First-principles data

Task: estimate the rSCAN result for c-boron nitride.
Answer: calculated electronic band gap 5.03 eV
In the lab, it shows a band gap of 6.4 eV (zincblende, 300 K).

Q: What does HSE06 give for the (110) facet of intermetallic Sc4AuGa3 in P4/mmm (t_film = 4.7 Å)?
A: The calculated electronic band gap is 0.00 eV.

Task: estimate the HISS result for the (001) facet of intermetallic Y6Rh5Ga in Immm (t_film = 14.5 Å).
Answer: calculated electronic band gap 0.00 eV

Q: What does HSE06 give for SnNbS3Se in Pm?
A: The calculated electronic band gap is 0.00 eV.

Q: What does PBEsol0 give for tantalum tetratelluride in P4/mcc?
A: The calculated electronic band gap is 0.00 eV.
Experiment gives it a band gap of 0 eV (metallic, no gap).

Q: What does r²SCAN give for Cs2Na2Tl2BiSb in Pm?
A: The calculated electronic band gap is 0.58 eV.

Q: What does HSE03 give for the (001) facet of titanium tantalum boride TiTaB3 in Cmcm (t_film = 6.1 Å)?
A: The calculated electronic band gap is 0.00 eV.

Q: What does HISS give for the (110) facet of silver astatide in F-43m (t_film = 7.0 Å)?
A: The calculated electronic band gap is 2.66 eV.

Q: What does vdW-DF3-opt1 give for intermetallic LaAl in Cmcm?
A: The calculated electronic band gap is 0.00 eV.
In experiments on it, the band gap is 0 eV (a metal, no gap).

Q: What does DD-r²SCANH give for NaK2H3Cl6 in C2/m?
A: The calculated electronic band gap is 9.06 eV.

Task: estimate the HSE06 result for intermetallic RuCo2PtAl4 in P4/mmm.
Answer: calculated electronic band gap 0.00 eV

Q: What does HSE06 give for intermetallic LaPt2Zn4 in P42/mnm?
A: The calculated electronic band gap is 0.00 eV.